Calculated properties

compound, space group, case, theory, remark, result, experiment
SnGeS4, -, "neutral tin vacancy (V_Sn) in a sheet, cell size N_atoms = 24", LAK, -, E_vac − E_CBM 4.49 eV, -
K2PbPCl, Cmmm, "(100) surface, 9.8 Å film", DFT-PBE, -, specific surface energy 0.06 J/m^2, -
RuTeSe, "P2_13, no. 198", -, PBE0, -, calculated electronic band gap 1.81 eV, -
Ga2AlP3, "P3m1, no. 156", "(11-20)-oriented surface, 5.8-Å-thick slab", DFT-PBEsol, -, mean nearest-neighbor separation 2.337 Å; extent of the slab's atomic coordinates along the surface normal 4.267 Å; minimum atomic pair distance r_min 2.317 Å, -
wurtzite CdTe, -, "(10-10)-oriented surface, 11.9-Å-thick slab", PBE0@PBE, -, calculated electronic band gap 2.59 eV, "CdTe (P63mc): band gap = 1.47 eV (film, UV-Vis absorption)"
CdMnS2, "R3m, no. 160", -, RPBE+U, -, largest on-site spin moment 4.542 μB, -
Co3Cl5Br, "Cm, no. 8", -, rev-vdW-DF2, -, total magnetic moment per atom 1.00 μB per atom, -
Sc2O3, "R-3c, no. 167", -, MACE-MPA-0 (machine-learned potential), -, mean atomic volume 12.0 Å³/atom, Sc2O3 (Ia-3): volume = 11.96 Å³/atom (diffraction)
Au3CuSn4, C2/m, "(100) surface, 5.5 Å film", DFT-PBE, -, specific surface energy 0.74 J/m^2, -
ZnHgS2, "Cm, no. 8", -, DFT-PBE, -, m_h* (harmonic average over directions) 0.212 mₑ, -
Ga3NPAs, "P3m1, no. 156", "silicon incorporated on the phosphorus sublattice (Si_P), 1 out of 4", DFT (LDA), -, a-axis length 3.640 Å; c lattice constant 9.143 Å; average nearest-neighbor distance at the 4-coordinate dopant site 2.312 Å; volume change per atom 0.247 %, -
LaAgOS, "P4/nmm, no. 129", "neutral oxygen vacancy (V_O), cell size N_atoms = 32", PW91, -, calculated largest gap near E_F 1.083 eV; calculated energy gap between occupied and unoccupied states 0.000 eV, -
Zr2CS MAX phase, -, "neutral carbon vacancy (V_C), 32-atom cell, μ_i = μ_i(pure element)", PET-OMAD-S (machine-learned potential), -, E_f 2.54 eV, -
B2 NiAl, "Pm-3m, no. 221", "neutral aluminum vacancy (V_Al), cell size N_atoms = 32", DFT (LDA), -, density of states within about 0.4 eV of the Fermi energy 0.469 states/eV per atom, -
CuAgBr2, R3m, "(11-20) surface, 8.1 Å film", PBE+D3(BJ), -, E_vac − E_CBM 4.26 eV, -
In4AlP3Sb2, "R3m, no. 160", -, PBE0, -, calculated electronic band gap 0.67 eV, -
CuPt-ordered GaAlAs2, -, "(11-20)-oriented surface, 4.1-Å-thick slab", DFT (LDA), -, ionization potential (IP) 5.64 eV, -
beta-ZrSi, Cmcm, "(010) surface, 19.9 Å film", WC, -, WF 3.27 eV, -
TaMo3S4Se4, "P3m1, no. 156", "neutral selenium vacancy (V_Se) (site 1 of 4), 36-atom cell, μ_i = μ_i(pure element)", rev-vdW-DF2, -, E_f 2.82 eV, -
Co2NiSi6, "I4/mmm, no. 139", "(100)-oriented surface, 3.8-Å-thick slab", r2SCAN+rVV10, -, density of states within about 0.2 eV of the Fermi energy 0.484 states/eV per atom, -
M'-YTaO4, "P2/c, no. 13", "(010)-oriented surface, 10.8-Å-thick slab", DFT-PBEsol, -, ionization potential (IP) 7.62 eV, -
InGaAlAs3, "P3m1, no. 156", "neutral indium-on-aluminum antisite defect (In_Al), 24-atom cell, μ_i = μ_i(pure element)", AM05, doubtful: it includes the strain energy of another functional's geometry, E_f 0.46 eV, -
TaWMo, "Cmmm, no. 65", -, DFT-PBEsol, -, formation enthalpy -0.11 eV per atom, -
TiSnS2Se2, "Pm, no. 6", "two-dimensional structure, 1L", MACE-MPA-0 (machine-learned potential), doubtful: it includes the strain energy of another functional's geometry, formation enthalpy -0.72 eV per atom, -